Simulation summary

When LaBi2O4Cl (space group P4/mmm) (temperature: 300) is calculated with hybrid DFT (HSE06), the HSE06 κph(300 K) along the crystallographic c axis from the Peierls–Boltzmann equation is 0.71 W m-1 K-1.

We ran hybrid DFT (HSE06) on TlGe3SbTe5 (space group R3m) (temperature: 300) and found that its HSE06 κph(300 K) along the crystallographic c axis from the Peierls–Boltzmann equation is 0.38 W m-1 K-1.

We ran hybrid DFT (HSE06) on Al2Si2O7 (space group C2/c) (temperature: 300) and found that its HSE06 κph(300 K) along the crystallographic c axis from the Peierls–Boltzmann equation is 23.09 W m-1 K-1.

We ran HSE06+D3 on Ge3As2P (space group C2/m) (temperature: 300) and found that its HSE06 κph(300 K) along the crystallographic c axis from the Peierls–Boltzmann equation is 8.63 W m-1 K-1.

When kesterite Ag2ZnGeS4 (space group I-4) (temperature: 300) is calculated with hybrid DFT (HSE06), the HSE06 κph(300 K) along the crystallographic c axis from the Peierls–Boltzmann equation is 0.99 W m-1 K-1.

When Mg2SnSiN4 (space group I-42m) (temperature: 300) is calculated with hybrid DFT (HSE06), the HSE06 κph(300 K) along the crystallographic c axis from the Peierls–Boltzmann equation is 42.55 W m-1 K-1.

We ran hybrid DFT (HSE06) on Ag2MgGeO4 (space group I-4) (temperature: 300) and found that its HSE06 κph(300 K) along the crystallographic c axis from the Peierls–Boltzmann equation is 0.90 W m-1 K-1.

We ran hybrid DFT (HSE06) on TiGeO4 (space group Cmmm) (temperature: 300) and found that its HSE06 κph(300 K) along the crystallographic c axis from the Peierls–Boltzmann equation is 26.81 W m-1 K-1.

We ran hybrid DFT (HSE06) on SrCaMgAs2 (space group Cmc21) (temperature: 300) and found that its HSE06 κph(300 K) along the crystallographic c axis from the Peierls–Boltzmann equation is 2.60 W m-1 K-1.

We ran hybrid DFT (HSE06) on B3 magnesium sulphide (temperature: 300) and found that its HSE06 κph(300 K) along the crystallographic c axis from the Peierls–Boltzmann equation is 42.28 W m-1 K-1.

When CuGa2AsTe2 (space group I-4m2) (temperature: 300) is calculated with hybrid DFT (HSE06), the HSE06 κph(300 K) along the crystallographic c axis from the Peierls–Boltzmann equation is 7.62 W m-1 K-1.

We ran hybrid DFT (HSE06) on Ti3Sn7O20 (space group Amm2) (temperature: 300) and found that its HSE06 κph(300 K) along the crystallographic c axis from the Peierls–Boltzmann equation is 5.94 W m-1 K-1.

We ran HSE06+D3 on hexagonal gallium monosulfide (temperature: 300) and found that its HSE06 κph(300 K) along the crystallographic c axis from the Peierls–Boltzmann equation is 3.64 W m-1 K-1. As measured, it has a thermal conductivity of 10 W/(m K) (single crystal, in the basal plane, 295 K, steady-state heat flow).

We ran hybrid DFT (HSE06) on Mg3HgS4 (space group Pmn21) (temperature: 300) and found that its HSE06 κph(300 K) along the crystallographic c axis from the Peierls–Boltzmann equation is 4.98 W m-1 K-1.

When Cu2MgSiSe4 (space group Pmn21) (temperature: 300) is calculated with hybrid DFT (HSE06), the HSE06 κph(300 K) along the crystallographic c axis from the Peierls–Boltzmann equation is 3.45 W m-1 K-1.

When Rh2TeO6 (space group Pnnm) (temperature: 300) is calculated with hybrid DFT (HSE06), the HSE06 κph(300 K) along the crystallographic c axis from the Peierls–Boltzmann equation is 41.72 W m-1 K-1.

We ran hybrid DFT (HSE06) on CuGaTeS (space group Cc) (temperature: 300) and found that its HSE06 κph(300 K) along the crystallographic c axis from the Peierls–Boltzmann equation is 7.75 W m-1 K-1.

When Ba8In8O19 (space group Cm) (temperature: 300) is calculated with hybrid DFT (HSE06), the HSE06 κph(300 K) along the crystallographic c axis from the Peierls–Boltzmann equation is 1.78 W m-1 K-1.

When Ag2MgSiTe4 (space group I-42m) (temperature: 300) is calculated with hybrid DFT (HSE06), the HSE06 κph(300 K) along the crystallographic c axis from the Peierls–Boltzmann equation is 1.18 W m-1 K-1.

When ZnAlSbTe (space group Pmn21) (temperature: 300) is calculated with hybrid DFT (HSE06), the HSE06 κph(300 K) along the crystallographic c axis from the Peierls–Boltzmann equation is 13.78 W m-1 K-1.

When barium aluminum borate difluoride (space group P-62c) (temperature: 300) is calculated with hybrid DFT (HSE06), the HSE06 κph(300 K) along the crystallographic c axis from the Peierls–Boltzmann equation is 1.73 W m-1 K-1.

We ran hybrid DFT (HSE06) on Mg2Zn3SeS4 (space group I-4m2) (temperature: 300) and found that its HSE06 κph(300 K) along the crystallographic c axis from the Peierls–Boltzmann equation is 8.97 W m-1 K-1.

When tellurantimony (antimony tritelluride) (temperature: 300) is calculated with HSE06+D3, the HSE06 κph(300 K) along the crystallographic c axis from the Peierls–Boltzmann equation is 1.33 W m-1 K-1. Measurements on it find a thermal conductivity of 1.6 W/(m K) (single crystal, 2.1e+20 carriers per cm³, along c, 300 K, p-type).

We ran hybrid DFT (HSE06) on Ra5Ta4O15 (space group P-3m1) (temperature: 300) and found that its HSE06 κph(300 K) along the crystallographic c axis from the Peierls–Boltzmann equation is 1.77 W m-1 K-1.